Simulation summary

compound  symmetry  case  method  remark  mean atomic volume [Å³ per atom]  measured
ZnCdPbO3  P4mm, tetragonal  under 1.5 GPa  LDA  -  14.2  -
Si2N2O (disilicon dinitride oxide)  Cmc21, orthorhombic  -4.5% biaxial strain parallel to (010)  PET-OMat-S (machine-learned potential)  -  11.3  unstrained Si2N2O (Cmc21): volume = 11.82 Å³/atom (diffraction)
CoTaO4  I41md, tetragonal  -  PBE+U  -  11.2  -
PdBi  P63/mmc, hexagonal  -  MS2  -  22.1  volume = 22.04 Å³/atom (diffraction)
cubic Laves phase SrPd2  -  -  AM05  -  19.5  volume = 19.97 Å³/atom (diffraction)
NaLiTa2O4  P-3m1, trigonal  +1.6% biaxial strain parallel to (0001)  PET-OMat-S (machine-learned potential)  -  10.7  -
SnMoSSe3  P3m1, trigonal  -  rev-vdW-DF2  -  22.2  -
Ni6BSi2  P-62m  -  PET-OMat-S (machine-learned potential)  -  10.3  volume = 10.38 Å³/atom (diffraction)
PtNi2GeSi2  Pmm2, orthorhombic  under 16 GPa  PBE  -  12.4  -
Ag  Im-3m  -  GFN1-xTB (tight binding)  -  19.0  Ag (Fm-3m): volume = 16.87 Å³/atom (diffraction)
CoFe  R-3m, rhombohedral  starting from the R-3m structure  EAM (force field)  -  11.4  CoFe (Pm-3m): volume = 11.66 Å³/atom (diffraction)
TaSnS2Se2  P3m1, trigonal  -  PBE+D3(BJ)  -  21.9  -
w-boron nitride  -  -1.6% biaxial strain parallel to (11-20)  vdW-DF-cx  -  5.8  unstrained BN (F-43m): volume = 5.91 Å³/atom (diffraction)
WMoN3F3  Cm, monoclinic  +1.2% biaxial strain parallel to (100)  PET-OMat-S (machine-learned potential)  -  16.4  -
TiGeO4  F-43m, cubic  -  rSCAN  -  22.7  -
Eu2NbC2  P42/mnm, tetragonal  -  PBE+U  -  19.8  -
BiSbTe3  R3m, rhombohedral  under 2 GPa  rev-vdW-DF2  -  32.3  -
HfTaVC3  C2/c  -  PET-MAD-S 1.6 (machine-learned potential)  -  10.8  -
PbSnS2  R3m  -  MACE-MPA-0 (machine-learned potential)  -  35.5  -
KGeAsCl2  P-6m2, hexagonal  -  LAK  -  29.3  -
ZnGeN2 (zinc germanium nitride)  R3m, rhombohedral  -1.6% biaxial strain parallel to (0001)  PET-MAD-S 1.6 (machine-learned potential)  -  11.2  unstrained ZnGeN2 (Pna21): volume = 11.40 Å³/atom (diffraction)
PbSc2B2Se7  R32, rhombohedral  -  r2SCAN  -  34.2  -
In3GaS6  R3, rhombohedral  -  vdW-DF-cx  -  21.6  -
Sr2HfRuO6  P4/mmm, tetragonal  under 2 GPa  PBE  -  13.2  -
Al2AgCuCl8  P-4  -  SevenNet-l3i5 (machine-learned potential)  -  28.6  -
cubic potassium hexabromotellurate  -  -  r2SCAN  -  34.6  volume = 34.47 Å³/atom (diffraction)
α-V2O5  Pmmn  +1.5% biaxial strain in the (100) plane  SevenNet-0 (machine-learned potential)  doubtful: it relaxed to a cell whose proportions differ from the given one's by over 8%  14.8  unstrained V2O5 (Pmmn): volume = 12.91 Å³/atom (diffraction)
PbS  F-43m  -  r2SCAN  -  36.0  PbS (Fm-3m): volume = 26.15 Å³/atom (diffraction)
Ru (ruthenium)  Fm-3m, cubic  -  PBE  -  13.8  Ru (P63/mmc): volume = 13.55 Å³/atom (diffraction)
Cu3Ni  I4/mmm  +1% uniaxial strain along [100]  PBEsol  -  11.1  -
hexagonal zinc telluride  P63mc, hexagonal  -  MACE-MPA-0+D3(BJ) (machine-learned potential)  -  28.7  volume = 27.59 Å³/atom (diffraction)
Ga2Al4N3Sb3  P3m1  at 2 GPa  rVV10  -  17.9  -